Computed values

cubic LuS(100) grown on orthorhombic InVO4(010), lattice match 2 was studied in r2SCAN+rVV10, where its shortest distance across equals 2.05 Å and its interface dipole equals -4.06 eV.
cubic BN(110) grown on cubic GaAs(110) was studied in r2SCAN+rVV10, where its work of separation equals 0.247 J/m², its shortest distance across equals 3.16 Å and its interface dipole equals -0.0799 eV.
Within r2SCAN+rVV10 with HSE06 band edges, Fm-3m TiN(100) on P-4m2 AlInAs2(001) [zincblende (100)] (remark: this method failed a lab check: a barrier's change between two metals on one substrate) is found to have an electron barrier of 0.668 eV and a hole barrier of 0.730 eV.
In the lab, AgIn0.5Ga0.5Se2 (alloy, I-42d) shows a band gap of 1.4 eV (optical transmission edge). Within DD-r2SCANH with spin-orbit coupling, ordered AgIn0.5Ga0.5Se2 (space group I-4, #82) is found to have a computed band gap of 1.26 eV.